Calculated properties

IrRh5Al8 (P2/m), -0.75% biaxial strain in the (001) plane by GGA-PBEsol -> average volume per atom 14.5 Å³ per atom
D022 NbPd3 (I4/mmm), at 2 GPa by PET-MAD-S 1.6 (machine-learned potential) -> average volume per atom 15.1 Å³ per atom [measured: NbPd3 (I4/mmm) at ambient pressure: volume 15.01 Å³/atom (diffraction)]
CaBeSbH (No. 156) by PBEsol+D3(BJ) -> average volume per atom 15.9 Å³ per atom
C12H4F4Cl2Se2 (No. 2) by r²SCAN+D3(BJ) -> average volume per atom 13.3 Å³ per atom
MnFe3Pd3Ni (Pmm2), +0.8% biaxial strain in the (001) plane by SevenNet-l3i5 (machine-learned potential) -> average volume per atom 13.2 Å³ per atom
Ga4N2PAs (No. 25) by vdW-DF-cx (remark: doubtful: it relaxed to a cell whose proportions differ from the given one's by over 8%) -> average volume per atom 19.2 Å³ per atom
MoNi7 (No. 187) by HSE06 -> average volume per atom 11.0 Å³ per atom
MnBGe (P21/m) by HISS -> average volume per atom 10.4 Å³ per atom